Computed values

compound  space group  system  experiment  theory  remark  result
VCr2Se2Te4  C2/m, No. 12  ultrathin sheet, 1 layer  -  rVV10  -  cleavage energy 0.5 J/m2
zinc-blende indium nitride (110) surface  -  3.5 Å film  -  DFT (PBEsol)  -  ionization potential 5.5 eV
InAl2BSb4 (11-20) surface  R3m, No. 160  8.4 Å film  -  DFT (PBE)  -  ionization potential 4.6 eV
Pd3Li  Pm-3m, No. 221  As on the Li site, 1 in 8  -  DFT (PBE)  -  substitution energy 0.2 eV
wurtzite gallium antimonide (10-10) surface  P63mc, No. 186  7.5 Å film  -  DFT (r2SCAN)  -  surface energy 0.5 J/m2
Hf3ZrSe8  P2/m, No. 10  ultrathin sheet, 1 layer  -  PBE+D3(BJ)  -  ionization potential 5.5 eV
ZrTiO4  Pmc21  P substituting for O (next to 2 Zr), 12.5% P  undoped ZrTiO4 (alloy, Pbcn): band gap 3.65 eV (diffuse reflectance at room temperature)  DFT (PBE)  doubtful  calculated widest gap near the Fermi level 0.350 eV
AgLiS  Cmcm  -  -  DFT (PBE)  -  volume 19 Å³/atom
BaZn2  Imma, No. 74  La on the Ba site, 1 in 8  -  DFT (PBE)  -  lattice constant a 5.017 Å; lattice constant b 8.104 Å; mean distance from the doped site to its 18 nearest neighbours 3.720 Å; change in volume per atom -8.825 %
TiPtCuAl3 (010) surface  Amm2, No. 38  3.7 Å film  -  DFT (PBE)  -  surface energy 1.6 J/m2
CoNi2Si6  C2/m, No. 12  neutral antisite Si on the Co sublattice, 36-atom cell, from the pure elements  -  DFT (PBEsol)  -  formation energy 4.0 eV
BAs  -  Ge substituting for As in a sheet, 1 in 16  -  DFT (PBE)  doubtful  net spin moment of the cell 0.498 μB; largest spin moment on one atom 0.157 μB
NbOSe  P63mc, No. 186  ultrathin sheet, 1 layer  -  PBE+D3(BJ)  doubtful  work function 5.3 eV
Cu3Au-type Ag3Au  -  -  -  r2SCAN+rVV10  -  bulk modulus 126 GPa
C  Fd-3m  Si substituting for C, 1 in 54  undoped C (diamond, Fd-3m): band gap 5.4 eV (0 K)  non-SCC DFTB (tight binding)  -  calculated widest gap near the Fermi level 7.427 eV; calculated gap between filled and empty levels 7.427 eV
hcp lutetium (0001) surface  -  21.9 Å film  -  WC  -  density of states within about 0.2 eV of the Fermi level 2.031 states/eV per atom
3R-copper indium oxide (10-10) surface  -  4.8 Å film  -  PET-OMat-S+D3(BJ) (machine-learned potential)  -  surface energy 1.6 J/m2
GaAlAs2  P3m1, No. 156  -  -  DFT (PBEsol)  -  formation energy -0.4 eV/atom
Sb2Te3  R-3m  sheet, 2 layers  -  DFT-LDA  -  ionization potential 4.9 eV
lithium thiophosphate  I-42m, No. 121  -  -  PBE+D4  -  formation energy -1.0 eV/atom
CsPbBr2Cl  P4/mmm, No. 123  -  -  DFT (PBEsol)  doubtful: the cell and its end members may not have kept one structure  energy of mixing from CsPbBr3 and CsPbCl3 in the Pm-3m structure 1.110 meV/atom
YSc4N5 (100) surface  C2/m, No. 12  18.8 Å film  -  DFT (PBE)  -  electron affinity 3.5 eV
Co9S8  I4/mmm  Cu substituting for Co (6-fold site), 1 in 18  -  DFT (r2SCAN)  -  substitution energy 1.2 eV
WMoS4  Pmmn  -  Mo0.5W0.5S2 (alloy, P63/mmc): smallest direct gap 1.86 eV (300 K, A exciton transition energy, exciton binding not added)  HSEsol  -  calculated smallest direct gap 2.033 eV